| crystal | symmetry | system | theory | average volume per atom [Å^3/atom] | measured |
|---|---|---|---|---|---|
| monoclinic Co2GeS2Se | P21, monoclinic | under biaxial strain of +2.4% in the (010) plane | PET-OMat-S (machine-learned potential) | 15 | - |
| monoclinic Co4HfZrSi4 | C2/m, monoclinic | - | r2SCAN | 13 | - |
| monoclinic SnSi5Ge6 | Cm, monoclinic | -0.5% uniaxial strain parallel to [010] | MACE-MPA-0 (machine-learned potential) | 23 | - |
| Pr2Co12P7 | P-6 | - | PBE | 12 | - |
| TiNiSi-type LaPtSn | Pnma | - | PBEsol | 23 | volume 23.63 Å³/atom (diffraction) |
| CuAlAsBr | I212121 | +1.6% biaxial strain in the (001) plane | PET-OMAD-S (machine-learned potential) | 24 | - |
| trigonal C2Si | P3m1, trigonal | - | MACE-MPA-0 (machine-learned potential) | 9 | - |
| Ti2Se2STe | P3m1 | - | LDA | 21 | - |
| monoclinic ordered Sn0.75Ge0.25Se | Pm, monoclinic | under biaxial strain of -0.5% in the (001) plane | optB88-vdW | 28 | - |
| AgAu2Pt | F-43m | - | PET-MAD-S 1.6 (machine-learned potential) | 17 | - |
| trigonal CCr2 | P-3m1, trigonal | - | r2SCAN | 10 | - |
| MgZnGa4O8 | F-43m | - | PBEsol | 10 | - |
| trigonal ordered Cd0.5Hg0.5Te | P3m1, trigonal | under biaxial strain of +1.5% in the (0001) plane | LDA | 34 | - |
| In2SbAlN4 | I-4 | - | r2SCAN | 15 | - |
| corundum-type Ti2O3 | R-3c, rhombohedral | - | GFN1-xTB (tight binding) | 9 | volume 10.53 Å³/atom (diffraction) |
| perovskite KZnF3 | Pm-3m | -2.25% uniaxial strain along [001] | r2SCAN | 13 | unstrained KZnF3 (Pm-3m): volume 13.29 Å³/atom (diffraction) |
| full-Heusler TiFe2Sn | - | under biaxial strain of -2.4% in the (001) plane | vdW-DF-cx | 13 | unstrained TiFe2Sn (Fm-3m): volume 13.96 Å³/atom (diffraction) |
| cubic TaWMoRu | F-43m, cubic | under biaxial strain of +2% in the (001) plane | PBEsol | 16 | - |
| orthorhombic Hf2TiNbN4 | Pmn21, orthorhombic | under biaxial strain of +1% in the (001) plane | rSCAN | 11 | - |
| rhombohedral PbSnPBi | R3m, rhombohedral | - | LAK | 37 | - |
| GaB3N2P2 | R3m | - | GFN1-xTB (tight binding) | 11 | - |
| Pb2HfTiO6 | R3m | - | PBE | 14 | - |
| trigonal ordered W0.5Mo0.5S2 | P-3m1, trigonal | - | vdW-DF2 | 20 | - |
| orthorhombic K2TaNbO6 | Amm2, orthorhombic | - | r2SCAN | 13 | - |